Pt$_3$Cu$_4$ [R3m, #160], biaxial ε$_∥$ = -1%, (0001) plane
functional: DFT (r2SCAN)
DOS within ~0.2 eV of E$_F$: 0.430 states/eV per atom
energy difference ΔE with respect to the unstrained lattice: 3.323 meV/atom
direction-averaged in-plane stress σ$_{ip}$ (positive for tension): -4.101 GPa

Hg$_2$Ge$_2$PAs$_3$ [C2, #5]
functional: PET-OMat-S (machine-learned potential)
average volume per atom: 25.7 Å³/atom

NiLi$_2$Mn$_2$O$_6$ [R3, #146]
functional: hybrid DFT (HSE06)
remark: doubtful
average electron effective mass: 4.89 m₀

FeNb$_2$O$_6$ [P4$_2$/mnm, #136]
functional: r2SCAN+rVV10
maximum local spin moment: 3.595 Bohr magnetons
experimental value: FeNb2O6 (Pbcn): ordered moment 3.87 μB (for Fe, 4.2 K)

Cd$_3$Zn$_5$S$_4$Se$_4$ [P3m1, #156]
functional: DFT-PBEsol
calculated minimum direct band gap: 0.700 eV

Sc2Hf5ZrN8 [I4/mmm], at 6 GPa
functional: PET-OMat-S (machine-learned potential)
average volume per atom: 11.4 Å³/atom

Fe$_3$Al$_2$Si [P$\bar{3}$m1, #164]
functional: SevenNet-l3i5 (machine-learned potential)
incompressibility: 231 GPa

ScN [P42/mnm]
functional: DFT (r2SCAN)
average volume per atom: 14.9 Å³/atom
experimental value: ScN (Fm-3m): volume 11.46 Å³/atom (diffraction)